Simulation summary

Li2MnTiF8 (#82) was studied in PBE+U, where its calculated Eg sampled on the k-grid (possibly larger than the full-zone gap, set to 0 when less than 0.1 eV) equals 2.43 eV. Within PET-OMAD-S (machine-learned potential), Ba3Al2Si2 (#71) (+3% (100) biaxial strain) is found to have an E_strain of 11.79 meV per atom and a direction-averaged in-plane stress σip (positive for tension) of 1.919 GPa. CdZn2SeTe2 (Cm) (+2.4% biaxial strain in the (010) plane) was studied in DFT (r2SCAN), where its lattice parameter along the a axis equals 14.68 Å, its b equals 4.230 Å, its c-axis lattice parameter equals 6.259 Å, its mass per unit volume equals 5.439 g/cm3, its mean nearest-neighbour distance equals 2.593 Å and its shortest bond length from Se to its first coordination sphere equals 2.494 Å. Within SevenNet-l3i5 (machine-learned potential), Na3AgO3 (#136) is found to have a cell volume per atom of 15.3 Å³/atom. HfZrGe2O8 (#3) was studied in DFT-PBE, where its calculated direct band gap equals 3.061 eV. HfV3Si8 (#38) (-0.75% uniaxial strain parallel to [001]) was studied in DFT-PBEsol, where its lattice parameter along the a axis equals 7.176 Å, its b equals 3.466 Å, its c-axis lattice parameter equals 13.02 Å, its mass per unit volume equals 5.701 g/cm3, its mean nearest-neighbour distance equals 2.460 Å and its shortest bond length from Hf to its first coordination sphere equals 2.629 Å. Experimentally, Ba (Im-3m) has a volume of 63.44 Å³/atom (300 K, diffraction). Within WC, elemental barium (#229) is found to have a cell volume per atom of 58.1 Å³/atom. Nb2VN3 (#71) was studied in DFT-PBEsol, where its first-shell V bond distance (max.) equals 2.154 Å. A 2D sheet of HfZrS4 was studied in DFT (LDA), where its conduction band minimum below the vacuum level equals 5.53 eV. Experimentally, TaVO5 (Pnma) has a volume of 16.19 Å³/atom (diffraction). TaVO5 (I4mm) was studied in DFT-PBEsol, where its cell volume per atom equals 17.0 Å³/atom. Ga3P2As (#21) was studied in MACE-MPA-0 (machine-learned potential), where its formation energy equals -0.40 eV atom⁻¹. Sc2TaSbN4 (#187) was studied in PW91, where its calculated band-gap energy equals 0.00 eV. Within DFT-PBEsol, InGa4AlN6 (#8) (-1% (010) biaxial strain) is found to have a mh* (harmonic average over directions) of 0.519 m₀, an E_strain of 2.749 meV per atom and a direction-averaged in-plane stress σip (positive for tension) of -3.613 GPa. TiNb3Li4 (#229) (-2% (111) biaxial strain) was studied in MACE-MPA-0 (machine-learned potential), where its cell volume per atom equals 14.4 Å³/atom. Within DFT-PBEsol, MnFePd6 (P4/mmm) is found to have a mass per unit volume of 10.97 g/cm3, a mean nearest-neighbour distance of 2.702 Å, a lattice parameter along the a axis of 3.842 Å, a c-axis lattice parameter of 7.681 Å and a ⟨dNN⟩ (Pd site, 12-fold coordination) of 2.717 Å. Within MACE-MPA-0 (machine-learned potential), ScYAl2O6 (R32) (remark: without LO-TO splitting) is found to have an ω_max(Γ) of 749 1/cm. K6ZnTe4 (#186) was studied in PET-OMat-S (machine-learned potential), where its formation energy equals -0.97 eV atom⁻¹. Ga2ScAlN4 (#160) was studied in PET-OMat-S (machine-learned potential), where its lowest optical phonon frequency at Γ (imaginary shown as negative) equals 111.2 1/cm. CaMnZn (#129) was studied in DFT (LDA), where its mean density of states in a window of roughly ±0.2 eV centred on EF equals 0.767 states/eV per atom, its spin polarisation in the vicinity of the Fermi level equals -44.88 % and its maximum site-projected spin moment equals 3.252 Bohr magnetons. Mg2ZnO3 (#164) was studied in DFT (r2SCAN), where its conduction-band effective mass equals 0.34 m₀. Pt2GeNi (#31) was studied in WC, where its calculated band-gap energy equals 0.00 eV. Tl2Ga2SeTe3 (#42) was studied in DFT-PBEsol, where its cell volume per atom equals 28.6 Å³/atom. YLuSi2O7 (#5) was studied in SevenNet-0 (machine-learned potential) (remark: without LO-TO splitting), where its ω_max(Γ) equals 1051 1/cm. Within SevenNet-l3i5 (machine-learned potential), Li2VNbO6 (#83) is found to have a cell volume per atom of 10.9 Å³/atom. TiPdSi2 (#26) (uniaxial ε_[001] = -3.6%, ε⊥ = 0) was studied in DFT (r2SCAN), where its calculated band-gap energy equals 0.00 eV. BaCaHf2O6 (#123) was studied in DFT (r2SCAN), where its conduction-band effective mass equals 0.50 m₀. As measured, CuGaI4 (I-4) at ambient pressure has a volume of 35.91 Å³/atom (diffraction). Within r2SCAN+D3(BJ), CuGaI4 (#10) (3 GPa) is found to have a cell volume per atom of 28.1 Å³/atom. Zn3S2Te (P3m1) was studied in WC, where its formation energy equals -0.63 eV atom⁻¹. Within DFT (LDA), GeSiO4 (#109) (with the lattice vectors of SnSiO4) is found to have a calculated direct band gap of 0.577 eV. Within DFT-PBE, CeAsP (#129) is found to have a cell volume per atom of 21.6 Å³/atom. Experimentally, unstrained Pt2Si (I4/mmm) has a volume of 15.49 Å³/atom (diffraction). hexagonal diplatinum silicide (-1.2% (0001) biaxial strain) was studied in DFT-PBEsol, where its cell volume per atom equals 14.3 Å³/atom. Within DFT-PBEsol, HfTa4C5 (R-3m) is found to have a lowest optical phonon frequency at Γ (imaginary shown as negative) of 92.18 1/cm.